{"compound": "Cu₅Ge", "space_group": "R32", "method": "DFT-r2SCAN", "hyperbolic bandwidth [eV]": 0.00, "chroma in the L*a*b* color space": 5, "L*": 85, "a* (+ red, − green)": 3, "b* color value (+ yellow, − blue)": 4, "minimum plasma energy over polarizations [eV]": 6.34}
{"compound": "Ca4TeSe3", "space_group": "R3m", "method": "MPB, on r2SCAN+rVV10 with the gap of HSE06", "smallest centre-to-centre separation of a waveguide pair at λ = 633 nm [nm]": 1045}
{"compound": "PtSeO₄", "space_group": "C2/c", "method": "DFT-r2SCAN", "magnetization M [μB/atom]": 0.00}
{"compound": "zinc-blende AlAs", "space_group": "F-43m", "system": "temperature: 300", "method": "Boltzmann equation in the hybrid HSE06", "orientationally averaged κ_ph at T = 300 K from the BTE with HSE06 force constants [W m⁻¹ K⁻¹]": 97.84, "lattice thermal conductivity along the least conductive direction at 300 K (BTE, HSE06) [W m⁻¹ K⁻¹]": 97.84, "anisotropy factor κ_lat(max)/κ_lat(min) at T = 300 K from the BTE with the HSE06 hybrid functional": 1.00, "mode-averaged relative phonon linewidth ⟨Γ/ω⟩ (HSE06 + BTE, 300 K) [%]": 0.25, "relative coherence contribution to the lattice thermal conductivity at 300 K (BTE, HSE06) [%]": 0.32, "expt.": "thermal conductivity = 91 W/(m K) (300 K, handbook value)"}
{"compound": "Bi2AsSe", "space_group": "R-3m", "method": "r2SCAN+rVV10", "elastic shear modulus [GPa]": 14, "Young's modulus of elasticity [GPa]": 38}
{"compound": "La2SbS5", "space_group": "Pbam", "method": "DFT-HSE06", "E_form [eV/atom]": -1.59}
{"compound": "SrNiAs₂", "space_group": "Cmcm", "method": "r2SCAN+rVV10, from the optical spectrum", "plasma frequency ω_p of the free electrons [eV]": 3.84}
{"compound": "Sc₂ZrN₃", "space_group": "C2/m", "system": "spin-orbit: if heavy", "method": "phonons alone in r2SCAN, at 300 K", "phonon-limited electrical resistivity at 300 K (r2SCAN, including any spin-orbit correction) [μΩ·cm]": 11.12, "electron MFP at 300 K (r²SCAN, incl. SOC correction if any) [nm]": 12.8}
{"compound": "GaAl₂P₃", "space_group": "Imm2", "method": "DFT-r2SCAN", "E_form [eV/atom]": -0.67}
{"compound": "(110)-oriented TmCoSi₂ surface", "space_group": "Cmcm", "system": "spin polarization neglected", "method": "DFT-r2SCAN", "work function φ [eV]": 3.43}
{"compound": "La₂PdCu₃", "space_group": "Fmmm", "method": "DFT-r2SCAN", "superconducting gap variation across the Fermi surface (r2SCAN, SOC-corrected where applicable) [%]": 32, "clean-limit London penetration depth (r2SCAN, with any spin-orbit correction) [nm]": 58, "clean-limit coherence length (r2SCAN, with any SOC correction) [nm]": 273, "r2SCAN λ⟨ω²⟩ with spin-orbit correction where applied [meV²]": 71, "logarithmic average phonon frequency ω_log in r2SCAN, including any spin-orbit correction [meV]": 8.5}
{"compound": "BaCu2GeSe4", "space_group": "P3121", "method": "AMSET without the carriers' screening of phonons (r2SCAN's bands fitted to HSE06's, with spin-orbit coupling)", "POP share of the total electron scattering rate at 600 K (pure crystal) [%]": 92, "thermoelectric power factor (PF) anisotropy ratio, best/worst axis, with electron doping optimised for the best axis (AMSET, T = 600 K)": 1.3, "maximum n-type power factor along the best axis at 600 K (AMSET) [μW/(cm K²)]": 10.4, "AMSET n-type conductivity at 600 K for n = 10¹⁹ cm⁻³ [S/cm]": 60, "μ_e (n = 10¹⁹ cm⁻³, 600 K, AMSET) [cm² V⁻¹ s⁻¹]": 37}
{"compound": "Sc₃GeN₂", "space_group": "C2/m", "method": "DFT-r2SCAN", "E_form [eV/atom]": -1.48}
{"compound": "CoHf₂N₂", "space_group": "I4/mmm", "method": "DFT-r2SCAN", "K_0 [GPa]": 257}
{"compound": "BaMg₂(AsO₄)₂", "space_group": "R3̄", "method": "DFT-r2SCAN", "magnetization M [μB/atom]": 0.00}
{"compound": "(110)-oriented Y₅Cd₄Al surface", "space_group": "P4/mmm", "method": "DFT-r2SCAN", "E_surf [J m⁻²]": 1.11}
{"compound": "LiGeSbTe₃", "space_group": "P3m1", "method": "DFT-r2SCAN", "magnetization M [μB/atom]": 0.00}
{"compound": "LaCuTe₂", "space_group": "P3m1", "method": "DFT-r2SCAN", "E_form [eV/atom]": -1.14}
{"compound": "stannite Cu₂ZnSiTe₄", "method": "HSE06 with spin-orbit coupling where it matters, over all directions", "average electron effective mass [m₀]": 0.25}
{"compound": "Ni₂TiO₄", "space_group": "Fd3̄m", "method": "DFT-r2SCAN", "remark": "the magnetic order is undecided", "site magnetic moment (max.) [μ_B]": 1.63, "magnetic polarization J [T]": 0.65, "lowest energy among non-FM spin configurations, referenced to FM [meV per magnetic atom]": 0.0}
{"compound": "BaAu2SiS4", "space_group": "I222", "method": "r2SCAN+rVV10", "remark": "with spin-orbit coupling", "decomposition energy (negative if stable) [meV per atom]": 41}
{"compound": "Zr5GaSn3", "space_group": "P63/mcm", "method": "DFT-r2SCAN", "V/N [Å3/atom]": 21.4, "expt.": "volume = 21.21 Å³/atom (diffraction)"}
{"compound": "Hf₄RhHg", "space_group": "P4/mmm", "method": "DFT-PBEsol", "K_0 [GPa]": 140}
{"compound": "Ba₂ZnSb₂", "space_group": "Ibam", "method": "DFT-r2SCAN", "V/N [Å3/atom]": 36.2, "expt.": "volume = 35.37 Å³/atom (200 K, diffraction)"}